Calculated properties

K2NiO2 (space group I4/mmm) | DFT-HSE06 | net magnetic moment: 0.0 μB/atom
Sc3Sb2S (space group P-3m1) | derived from r2SCAN and from the RPA on formation and cohesion (on r2SCAN's orbitals) | disagreement between the RPA's formation energy and the functional's: 0.058 eV per atom
CoMoTi$_{4}$ (space group No. 38) | DFT-r2SCAN (remark: the magnetic order is undecided) | net magnetic moment: 0.0 μB/atom
AlBa$_{4}$SbO$_{8}$ (space group No. 65) | DFT-r2SCAN | bulk modulus: 104 GPa
langasite-type Pb$_{3}$Mn$_{3}$TeO$_{14}$P$_{2}$ | DFT-r2SCAN (remark: the magnetic order is undecided) | net magnetic moment: 0.2 μB/atom
CdAg$_{2}$SiSe$_{4}$ (space group No. 121) | r2SCAN+rVV10 | formation energy: -0.4 eV/atom
PbCaBa (space group No. 62) | DFT-r2SCAN | density: 5.47 g/cm³ | energy above competing phases: -54 meV/atom | cohesive energy: 3.10 eV/atom
LaRh2B2C (space group I4/mmm), (114) surface | DFT-r2SCAN | surface energy: 1.7 J/m2
Nb$_{14}$Ba$_{13}$O$_{42}$ (space group No. 2) | DFT-HSE06 | calculated band gap: 0.0 eV
Al$_{2}$ZnSe$_{2}$S$_{2}$ (space group No. 5) | DFT-r2SCAN | density: 3.59 g/cm³ | energy above competing phases: 9 meV/atom | cohesive energy: 3.89 eV/atom
CrCaF$_{6}$ (space group No. 148) | DFT-HSE06 | net magnetic moment: 0.0 μB/atom
ZnFeMn$_{6}$N$_{2}$ (space group No. 123) | DFT-r2SCAN (remark: the magnetic order is undecided) | largest atomic moment: 3.91 μB | magnetisation: 0.00 T | size of the spin polarisation at Fermi level: 0.00 % | lead of parallel spins over the best other order: -64 meV per magnetic atom
V$_{2}$Tl$_{4}$O$_{7}$ (space group No. 164) | a fit to the RPA's screening (on r2SCAN's bands) | inverse range of the screening: 1.25 Å⁻¹
Ni$_{7}$Mg$_{2}$ (space group No. 12), (40$\bar{1}$) surface plane | DFT-r2SCAN | surface energy: 1.9 J/m2
CrCuO$_{2}$ (space group No. 166) | r2SCAN+U | calculated least direct gap: 2.65 eV; vs experiment: smallest direct gap = 3.24 eV (powder, 295 K, diffuse reflectance)
V$_{2}$O$_{5}$ (space group No. 59) | DFT-HSE06 | net magnetic moment: 0.0 μB/atom
NiScSi (space group No. 62) | a learned potential, quasi-harmonic to first order, on a structure that the potential relaxed and DFT didn't | thermal expansion along c at 300 K by a learned potential: 8.0 10⁻⁶/K
InRh$_{2}$Si (space group No. 62) | DFT-r2SCAN | formation energy: -0.6 eV/atom
Sc2Ni3P4 (space group P-4m2) | DFT-r2SCAN | density: 5.18 g/cm³ | energy above competing phases: 11 meV/atom | cohesive energy: 4.99 eV/atom | states at Fermi level: 0.31 per eV per atom
BaSb2O6 (space group P-31m) | DFT-r2SCAN | shear modulus: 44 GPa | Young's modulus: 114 GPa
Ti4MoC5 (space group C2/m) | DFT-r2SCAN | formation energy: -0.8 eV/atom
Mn$_{2}$SbO$_{6}$P (space group No. 62) | r2SCAN+U | density: 4.54 g/cm³ | energy above competing phases: 2 meV/atom
Zr$_{2}$HfC$_{2}$ (space group No. 15) | DFT-r2SCAN | formation energy: -0.8 eV/atom
stannite ZnCu$_{2}$GeSe$_{4}$, (111) surface plane | DFT-r2SCAN | surface energy: 0.5 J/m2
Nowotny–Juza ZnLiP, gap: HSE06, wavelength: 589, thickness: 500 | r2SCAN with independent particles and HSE06's gap, at 589 nm | refractive index at 589 nm, if that lies below the direct gap: 3.18 | birefringence at 589 nm, if that lies below the direct gap: 0.000
AuLa (space group No. 221) | DFT-r2SCAN | bulk modulus: 72 GPa
D022 Ni$_{3}$Ta, (112) surface plane, no spin | DFT-r2SCAN | work function: 4.9 eV
ZnCrF5 (space group C2/c), start: HSE06 | spin-polarised G₀W₀@HSE06 (with PBEsol+U's spin-orbit coupling added) | band gap by G0W0 from HSE06 with spin-orbit coupling: 7.59 eV | splitting of the conduction edge between the spins by G0W0 from HSE06 with spin-orbit coupling: 0.00 eV | margin from the conduction edge up to the lowest empty d level by G0W0 from HSE06 with spin-orbit coupling: 0.00 eV
Ba5Ta4O15 (space group P-3m1) | DFT-r2SCAN | electronic permittivity by r2SCAN: 4.39
Tl2LaBr5 (space group Pnma) | DD-r2SCANH with spin-orbit coupling | calculated band gap: 4.5 eV
GaFe$_{6}$ (space group No. 166), (11$\bar{2}$3) surface plane | DFT-r2SCAN | work function: 4.3 eV
LuInF6 (space group Fm-3m) | r2SCAN0 | calculated least direct gap: 9.58 eV | calculated band gap with spin-orbit coupling: 9.06 eV | density: 4.58 g/cm³ | energy above competing phases: 37 meV/atom